Calculated properties

With HSE06, we obtain for scheelite GeO4Zr a volume of 10.4 Å³ per atom. When it is measured, the volume is 10.41 Å³/atom (diffraction).
With r²SCAN+U, we obtain for F4KNi (P4/mmm) a volume of 14.3 Å³ per atom.
Calculations on Ba2CdS3 (Cmc21) with r²SCAN+rVV10 yield a volume of 28.2 Å³ per atom. In experiments on Ba2CdS3 (Pnma), the volume is 27.77 Å³/atom (diffraction).
Calculations on RbSTl (P63/mmc) with HSEsol yield a volume of 29.0 Å³ per atom.
With r2SCAN, we obtain for Cu2H2KO10S2 (C2/m) a volume of 11.4 Å³ per atom.
With HSE06, we obtain for Ba4O11Sr2Ta2 (I4/m) a volume of 16.6 Å³ per atom.
With r2SCAN, we obtain for Co9Ga8In2 (P4/mmm) a volume of 12.7 Å³ per atom.
Calculations on AsMgNa (Pnma) with HSEsol yield a volume of 21.3 Å³ per atom. As measured, AsMgNa (P4/nmm) has a volume of 23.26 Å³/atom (diffraction).
Calculations on IrPdSc2 (Fm-3m) with PBE yield a volume of 17.4 Å³ per atom.
Calculations on AlHfNi (P-62m) (spin-restricted) with PBE yield a volume of 15.8 Å³ per atom.
Calculations on AgFeLi2O4 (I-4m2) with r²SCAN+U yield a volume of 9.6 Å³ per atom.
With PBE, we obtain for As3Na13Zn4 (R3m) a volume of 25.3 Å³ per atom.
Calculations on AgCuMnTe2 (Cc) with r2SCAN yield a volume of 26.6 Å³ per atom.
With r2SCAN, we obtain for TaCo3 (P63/mmc) a volume of 11.9 Å³ per atom. Experimentally, TaCo3 (Pm-3m) has a volume of 12.36 Å³/atom (diffraction).
With r²SCAN+U+rVV10, we obtain for H6MgMoO6 (P1) a volume of 7.8 Å³ per atom.
With r2SCAN, we obtain for Be2Si2Y (P4/nmm) a volume of 14.4 Å³ per atom.